First-principles data

hexagonal N2S2SiV2 (space group P-6m2) was studied in GGA-PBE, where its formation energy equals -0.8 eV/atom.
Within MACE-MPA-0 (machine-learned potential), monoclinic NbS5Ta (space group P21/m) (remark: doubtful: it relaxed to a cell whose proportions differ from the given one's by over 8%) is found to have a volume of 31 Å³/atom.
Measurements on HLi (Fm-3m) find a highest zone-centre phonon of 592.4 cm⁻¹. NaCl-type HLi was studied in MACE-MPA-0 (machine-learned potential) (remark: without LO-TO splitting), where its highest zone-center phonon equals 666 cm-1.
Within RPBE, hexagonal NaPSn (space group P63mc) (+2% isotropic strain within the (10-10) plane) is found to have a volume of 28 Å³/atom.
Within GGA-PBE, hexagonal GaInO3 (+1.5% strain applied along the [0001] axis) is found to have an energy relative to the unstrained cell of 1.543 meV/atom and a uniaxial stress, positive in tension of 2.736 GPa.
trigonal Ge4Si5Sn3 (space group P3m1) was studied in GGA-PBE, where its formation energy equals 0.1 eV/atom.
Experimentally, GeNi (Pnma) has a = 5.381, b = 3.428, c = 5.811 Å (diffraction, on the paper's own axes). orthorhombic GeNi (space group Pnma) was studied in r²SCAN, where its density equals 8.214 g/cm³, its mean distance to the nearest neighbour equals 2.325 Å, its lattice constant a equals 5.336 Å, its lattice constant b equals 3.434 Å, its lattice constant c equals 5.796 Å and its mean distance from the Ni site to its 10 nearest neighbours equals 2.559 Å.
Experimentally, O3SrTi (Pm-3m) has an electron mass of 1.8 mₑ (roughly, a density-of-states mass, at light doping, below 9 K, from the electronic specific heat, on Nb-doped single crystals). hexagonal O3SrTi (space group P63/mmc) (+2% strain applied along the [1-100] axis) was studied in r²SCAN, where its electron effective mass equals 0.71 m_e.
Within r²SCAN, trigonal Fe2Pt (space group P-3m1) (remark: doubtful: it includes the strain energy of another functional's geometry) is found to have a formation energy of -0.1 eV/atom.
In3SbTe6 (space group R3m) was studied in r2SCAN+D4, where its calculated band gap equals 0.0 eV.
Within optB88-vdW, tetragonal Hf2N5NbZr2 (space group I4/mmm) is found to have a density of states within about 0.2 eV of the Fermi level of 0.310 states/eV per atom.
Within SevenNet-l3i5 (machine-learned potential), trigonal Al2NP (space group P3m1) (-1% isotropic strain within the (0001) plane) is found to have a volume of 14 Å³/atom.
cubic AlAs2Ga (space group F-43m) was studied in PET-MAD-S 1.6 (machine-learned potential), where its volume equals 23 Å³/atom.
Within GGA-PBE, YSc6InN8 (space group Pmm2) (+1.5% biaxial strain in the (001) plane, other dimensions held) is found to have a hole mass (harmonic mean over directions) of 0.403 m_e, an energy relative to the unstrained cell of 7.360 meV/atom and a mean in-plane stress, positive in tension of 6.527 GPa.
trigonal ClNZn2 (space group P3m1) was studied in PET-OMat-S (machine-learned potential), where its lowest optical phonon at the zone centre (negative if imaginary) equals 76.50 cm⁻¹.
tetragonal MoNiO6Sr2 was studied in r2SCAN+rVV10, where its magnetic moment equals 0.2 μB/atom.